Calculated properties

In experiments on unstrained HfO2 (monoclinic, P21/c), the smallest direct gap is 5.61 eV (powder, 300 K, diffuse reflectance). Within HSE06, cotunnite HfO2 (+1% [010] uniaxial strain) is found to have a calculated smallest direct gap of 5.054 eV and a median energy of the optical transitions of 10.53 eV.
In the lab, unstrained Ne (solid, Fm-3m) shows a band gap of 21.58 eV. Within HSE06+D3, Ne (Im-3m) (+3% (001) biaxial strain) is found to have a calculated smallest direct gap of 14.68 eV, an energy relative to the unstrained cell of -0.178 meV/atom and a mean in-plane stress, positive in tension of -0.032 GPa.
AuBiO2 (P63/mmc) was studied in optB88-vdW, where its calculated smallest direct gap equals 1.548 eV.
Within PBEsol, RbCdInI4Br2 (C2) (-1.5% biaxial strain in the (001) plane) is found to have a calculated smallest direct gap of 2.042 eV.
Within HLE17, Sn4Hg2S3Te3 (Pm) (2 GPa) is found to have a calculated smallest direct gap of 1.075 eV.
Within LAK, K5HF4 (R-3m) is found to have a calculated smallest direct gap of 4.558 eV.
Hg2Zn2Se3Te (C2) (lattice fixed to that of Cd2Zn2Se3Te) was studied in HSE06, where its calculated smallest direct gap equals 0.980 eV.
Within PBEsol, Mg2BeCd3Te6 (P3m1) (-0.5% (0001) biaxial strain) is found to have a calculated smallest direct gap of 1.099 eV.
When unstrained Pb9Sb8S21 (C2/c) is measured, the band gap is 1.5 eV (powder, diffuse reflectance absorption edge). Within DD-RSH-CAM, semseyite (Pb9Sb8S21) ([100], [010] shear strain component = +2.25%) is found to have a calculated smallest direct gap of 2.267 eV.
In experiments on unstrained CuInS2 (chalcopyrite, I-42d), the band gap is 1.55 eV. CuAu-ordered CuInS2 (P-4m2) (+0.8% (001) biaxial strain) was studied in evGW0@r2SCAN, where its calculated smallest direct gap equals 0.514 eV and its median energy of the optical transitions equals 4.859 eV.
C14H12O8S4 (P-1) (+3.6% uniaxial strain along [100]) was studied in M06-2X, where its calculated smallest direct gap equals 4.103 eV.
Ac2SeTeF2 (P-3m1) was studied in r2SCAN+rVV10, where its calculated smallest direct gap equals 1.887 eV.
rock-salt CsF (Fm-3m) was studied in GW (G₀W₀@PBEsol), where its calculated smallest direct gap equals 8.672 eV.
Within revM06, C7H7NO2Se4 (P21/c) is found to have a calculated smallest direct gap of 3.994 eV.
Ca2Ti2SnO8 (C2/m) (+1.5% [001] uniaxial strain) was studied in DD-RSH-CAM, where its calculated smallest direct gap equals 6.576 eV.
C11H20N2O3 (P1) (at 4 GPa) was studied in SCAN0, where its calculated smallest direct gap equals 7.473 eV.
Within r2SCAN+rVV10, Ta2SnO6 (C2/m) is found to have a calculated smallest direct gap of 2.881 eV.
Within HSE06, K2NiF4-type Ca2GeO4 (-0.75% (001) biaxial strain) is found to have a calculated smallest direct gap of 5.719 eV, a hole mass (harmonic mean over directions) of 1.239 m_e, an energy relative to the unstrained cell of 1.246 meV/atom and a mean in-plane stress, positive in tension of -2.018 GPa.
Within HISS, Hf2PtS6 (C2/m) (6 GPa) is found to have a calculated smallest direct gap of 1.690 eV and a hole mass (harmonic mean over directions) of 0.585 m_e.
Within rVV10, C8H9NOS (P-1) (1.5 GPa) is found to have a calculated smallest direct gap of 3.213 eV.
Within HSE06, Cs3TeO4F (I4/mcm) is found to have a calculated smallest direct gap of 5.065 eV.
Experimentally, unstrained ZnS (zinc blende, F-43m) has a band gap of 3.68 eV (direct, bulk). 15R-ZnS (-1.5% [0001] uniaxial strain) was studied in vdW-DF3-opt2, where its calculated smallest direct gap equals 1.942 eV.
InAl3P4 (Amm2) was studied in PBEsol, where its calculated smallest direct gap equals 1.377 eV.
Within HSE06, a sheet of CdGe5O6 is found to have a calculated smallest direct gap of 2.083 eV.
KCdGeO3F (P-6m2) (lattice fixed to that of KSrGeO3F) was studied in HSE06@PBE, where its calculated smallest direct gap equals 2.158 eV.
PX-phase PbTiO3 (20 GPa) was studied in PBEsol, where its calculated smallest direct gap equals 1.349 eV.
AgCd2InSe4 (Cm) was studied in HSE06, where its calculated smallest direct gap equals 0.741 eV.
Within SOGGA11-X, KNaLiCu3P2 (R3m) is found to have a calculated smallest direct gap of 2.932 eV and a median energy of the optical transitions of 5.473 eV.
CsLaIn2Cl6 (R3) was studied in B3PW91, where its calculated smallest direct gap equals 5.104 eV.
Within r²SCAN, an atomically thin sheet of B2NAs is found to have a calculated smallest direct gap of 1.548 eV.
C6H6INO (P21) (0.5 GPa) was studied in HSE06+D3, where its calculated smallest direct gap equals 4.588 eV.
Within PBEsol+D3(BJ), BaSrAl4S8 (C222) is found to have a calculated smallest direct gap of 3.757 eV.